{"compound": "Ta2NbW2Mo2", "space_group": "Amm2", "method": "PET-MAD-S 1.6 (machine-learned potential)", "bulk modulus [GPa]": 173}
{"compound": "orthorhombic Nb4BC", "space_group": "Fdd2, No. 43", "method": "MACE-MPA-0 (machine-learned potential)", "bulk modulus [GPa]": 226}
{"compound": "triclinic ordered Sr0.25Ca1.75Ni", "space_group": "P1, No. 1", "method": "PET-OMat-S (machine-learned potential)", "bulk modulus [GPa]": 22}
{"compound": "orthorhombic Pt4Ni4Nb3Ta", "space_group": "Pmm2, No. 25", "method": "SevenNet-l3i5 (machine-learned potential)", "bulk modulus [GPa]": 171}
{"compound": "Ti4CoNiAl5", "space_group": "Pm", "method": "DFT-PBEsol", "bulk modulus [GPa]": 124}
{"compound": "orthorhombic Zn2ZrSc", "space_group": "Cmcm, No. 63", "method": "DFT-PBEsol", "bulk modulus [GPa]": 100}
{"compound": "tetragonal GaPdZr2", "space_group": "P4/mmm, No. 123", "method": "DFT-PBEsol", "bulk modulus [GPa]": 131}
{"compound": "monoclinic SnBa4GeO8", "space_group": "Pm, No. 6", "method": "rigid-ion Morse (force field)", "bulk modulus [GPa]": 48}
{"compound": "Cu2In2TeSeS2", "space_group": "P1", "method": "DFT-r2SCAN", "bulk modulus [GPa]": 61}
{"compound": "Ti4NbW3Cu4", "space_group": "I4mm", "method": "PET-OMat-S (machine-learned potential)", "bulk modulus [GPa]": 165}
{"compound": "trigonal AlGaSeS", "space_group": "P-3m1, No. 164", "method": "rVV10", "bulk modulus [GPa]": 33}
{"compound": "monoclinic GaAl5In2P6Sb2", "space_group": "Pm, No. 6", "method": "PET-OMAD-S (machine-learned potential)", "bulk modulus [GPa]": 68}
{"compound": "orthorhombic Ir5Sc6", "space_group": "Immm, No. 71", "method": "DFT-r2SCAN", "bulk modulus [GPa]": 149}
{"compound": "tetragonal Al2SiSe", "space_group": "I-42d, No. 122", "method": "WC", "bulk modulus [GPa]": 62}
{"compound": "Cu3SbTe3Se", "space_group": "Cm", "method": "PET-OMAD-S (machine-learned potential)", "bulk modulus [GPa]": 58}
{"compound": "monoclinic V2Ti3C5", "space_group": "C2/m, No. 12", "method": "DFT-PBEsol", "bulk modulus [GPa]": 292}
{"compound": "monoclinic MnAsSe", "space_group": "P21/c, No. 14", "method": "DFT-PBEsol", "bulk modulus [GPa]": 128}
{"compound": "cubic Zn2AgSc", "space_group": "F-43m, No. 216", "method": "DFT-PBEsol", "bulk modulus [GPa]": 98}
{"compound": "hexagonal Sn2RhLa6", "space_group": "P-62m, No. 189", "method": "DFT-PBEsol", "bulk modulus [GPa]": 52}
{"compound": "monoclinic ZnY2Si", "space_group": "C2/m, No. 12", "method": "DFT-r2SCAN", "bulk modulus [GPa]": 73}
{"compound": "NbCoGe", "space_group": "F-43m", "method": "DFT-HSE06", "bulk modulus [GPa]": 206}
{"compound": "cubic Ga2IrCr", "space_group": "Fm-3m, No. 225", "method": "PET-OMat-S (machine-learned potential)", "bulk modulus [GPa]": 144}
{"compound": "tetragonal YLaSb", "space_group": "P4/nmm, No. 129", "method": "SevenNet-l3i5 (machine-learned potential)", "bulk modulus [GPa]": 59}
{"compound": "Mg2SiO4", "space_group": "P-3m1", "lab value": "Mg2SiO4 (olivine, Pnma): bulk modulus = 128 GPa (ambient-pressure elasticity measurements)", "method": "SevenNet-0+D3(BJ) (machine-learned potential)", "bulk modulus [GPa]": 113}
{"compound": "rhombohedral barium metatitanate", "space_group": "R3m, No. 160", "lab value": "bulk modulus = 124 GPa (rhombohedral perovskite, 175 K, high-pressure neutron powder diffraction)", "method": "SevenNet-l3i5 (machine-learned potential)", "bulk modulus [GPa]": 95}
{"compound": "orthorhombic NbW3Ta", "space_group": "Fmm2, No. 42", "method": "DFT-r2SCAN", "bulk modulus [GPa]": 263}
{"compound": "trigonal FeMgRbCsH6", "space_group": "P3m1, No. 156", "method": "SG4", "bulk modulus [GPa]": 21}
{"compound": "monoclinic AlInScN3", "space_group": "C2/c, No. 15", "method": "DFT-PBEsol", "bulk modulus [GPa]": 209}
{"compound": "WO3", "space_group": "Pm-3m", "lab value": "WO3 (P21/c): bulk modulus = 27 GPa", "method": "vdW-DF-C09", "bulk modulus [GPa]": 250}
{"compound": "Hf6Nb6Sn3Si", "space_group": "R-3", "method": "MACE-MPA-0 (machine-learned potential)", "bulk modulus [GPa]": 118}
{"compound": "triclinic In2MgSeSTe2", "space_group": "P1, No. 1", "method": "PBE0-1/3", "bulk modulus [GPa]": 28}
{"compound": "Pt5Te", "space_group": "C2/m", "method": "DFT-r2SCAN", "bulk modulus [GPa]": 214}